DFT results

DFT (LDA) gives a two-dimensional (2D) nanosheet of orthorhombic germanium(II) selenide (thickness 1 layer) an ionization potential of 4.8 eV. As measured, GeSe (orthorhombic (GeS-type, Pnma)) has an ionisation energy of 5.47 eV (photoemission). DFT (PBEsol) gives the (010) surface of MgPbS2 (space group Pmmn) (8.5 Å film) a surface energy σ of 0.3 J m⁻².